formula; space group; system; expt.; theory; remark; result
MgO; F-43m; -; MgO (Fm-3m): volume 9.35 Å³/atom (300 K, diffraction); rigid-ion Morse (force field); -; cell volume per atom 12.1 Å^3/atom
AlInGa2O6; R3; -; -; PBEsol+D3(BJ); doubtful: it includes the strain energy of another functional's geometry; heat of formation -2.17 eV per atom
Sn3GeS4Se4; -; atomically thin sheet; -; PBEsol; -; heat of formation -0.30 eV per atom
ordered In0.5Al0.5N; P3m1; Hg on the Al site (site 1 of 3), 1/9 substitution; -; PET-OMat-S+D3(BJ) (machine-learned potential); -; energy of substitution 5.23 eV
KCdSb; P4/nmm; (100) surface, 19.2 Å film; -; r2SCAN; -; valence band maximum below the vacuum level 3.34 eV
(110)-oriented ordered CsBr0.5I0.5 surface; P4/mmm; film 6.2 angstroms in thickness; -; PBE+SOC; -; valence band maximum below the vacuum level 4.92 eV
Bi2Sb2STe5; Pm; -; -; r2SCAN+D3(BJ); -; average electron effective mass 0.22 m0
HfTiGe2Si2; C2; -; -; SevenNet-l3i5 (machine-learned potential); -; "modulus of rigidity (Hill average) 64.37 GPa; polycrystalline Young's modulus (Hill) 161.2 GPa"
ordered Al1.5Ga0.5O3; Cm; neutral O vacancy (site 5 of 6), pure-element reservoirs, 40-atom supercell; -; PBE; -; ΔEf 6.35 eV
GaAl5As6; P3m1; neutral H interstitial, 36-atom cell, from the pure elements; -; MACE-MPA-0 (machine-learned potential); -; ΔEf 1.32 eV
(110)-oriented niobium monoxide surface; Pm-3m; film 16.8 angstroms in thickness; -; PBE; -; density of states within about 0.2 eV of the Fermi energy 0.511 states/eV per atom
LiTi3Se6; P-3m1; neutral Ti vacancy (site 1 of 2), supercell of 30 atoms; -; PBE+D3(BJ); -; density of states within about 0.4 eV of the Fermi energy 0.444 states/eV per atom
RbKTiCl6; F-43m; -; -; LDA; -; cell volume per atom 24.0 Å^3/atom
niccolite (nickel arsenide); -; (11-20) surface, film 9.1 angstroms in thickness; -; PBE; -; surface energy σ 0.89 J/m2
(11-20)-oriented CdZnSSe surface; P3m1; film 4.0 angstroms in thickness; -; PBEsol; -; valence band maximum below the vacuum level 6.11 eV
Ge4S2SeTe; -; neutral Ge on the Te site in a sheet, supercell of 32 atoms; -; PBEsol; -; WF 4.47 eV
TiMo3N4; P-6m2; -; -; PBE; -; "unit cell dimension a 2.855 Å; cell length c 11.32 Å"
Be2Si2As3P; Pm; Sb on the Si site (next to 2 As and 2 P), 1/8 substitution; -; PBE; -; density of states within about 0.4 eV of the Fermi energy 0.097 states/eV per atom
LiPd2Sn; Fm-3m; Co substituting for Pd, 1 in 16; -; r2SCAN; -; "unit cell dimension a 6.284 Å; ⟨dNN⟩ (dopant site, 8-fold coordination) 2.680 Å; change in cell volume per atom -0.545 %"
(10-10)-oriented ε-tantalum nitride surface; P-62m; film 11.9 angstroms in thickness; -; LDA; -; "average nearest-neighbour interatomic distance 2.061 Å; vertical distance between the film's topmost and bottommost nuclei 10.06 Å; minimum distance between any two atoms 2.024 Å"
Sc2AlCu; P4/mmm; -; -; PBE; -; "density of states within about 0.4 eV of the Fermi energy 0.813 states/eV per atom; energy of mixing ΔE_mix (reference states: ScCu and ScAl, both in space group Pm-3m) 24.63 meV atom⁻¹"
hexagonal germania; -; N on the O site, 1/18 substitution; undoped GeO2 (hexagonal, quartz type, P3121): band gap 6.6 eV; PBEsol; -; "calculated width of the largest electronic gap close to EF 1.762 eV; calculated energy gap between occupied and unoccupied states 1.048 eV"
ordered Hf0.5Ti0.5O2; P2/c; -; HfTiO4 (orthorhombic alpha-PbO2 type, disordered, Pbcn): formation enthalpy -2034 kJ/mol (powder, 298 K, oxide-melt solution calorimetry with tabulated oxide enthalpies); optB88-vdW; -; heat of formation -3.61 eV per atom
ordered Hf0.5Zr0.5S2; P-3m1; at a (0001) biaxial strain of +1.5%; -; PBE+D3(BJ); -; "unit cell dimension a 3.670 Å; cell length c 11.40 Å"
ordered Mo0.5W0.5O3; P4mm; -; -; LDA; -; highest Γ-point phonon frequency of the simulation cell 1040 cm⁻¹
BeSnP2; -; (110)-oriented film, ca. 10 Å thick, in the ordered crystal's own setting, outermost P sites occupied by Sb; -; PBE+D3; -; E_vac − E_CBM 4.11 eV
W4S3O5; Cm; -; -; r2SCAN+rVV10; -; cell volume per atom 14.7 Å^3/atom
SnGeBi4Te8; C2/m; -; -; vdW-DF-C09; -; calculated smallest valence-to-conduction band gap at the same k-point 0.460 eV
(001)-oriented rock-salt lead telluride surface; -; film 12.9 angstroms in thickness; -; PBEsol; -; surface energy σ 0.22 J/m2
TiSn3S4TeSe3; Cm; -; -; r2SCAN; -; heat of formation -0.61 eV per atom
CdHgZnTe3; -; (010) film, about 9 Å thick ({100} on the underlying tetragonal axes), with Se for the outermost Te; -; PBE; -; "average nearest-neighbour interatomic distance 2.625 Å; thickness d from the bottommost to the topmost atom 6.885 Å; distance from a substituent to the closest unsubstituted atom of the slab 2.448 Å"
alpha-MoSi2; I4/mmm; (110) surface, 13.5 Å film; -; PBEsol; -; "average nearest-neighbour interatomic distance 2.550 Å; vertical distance between the film's topmost and bottommost nuclei 11.26 Å; minimum distance between any two atoms 2.502 Å"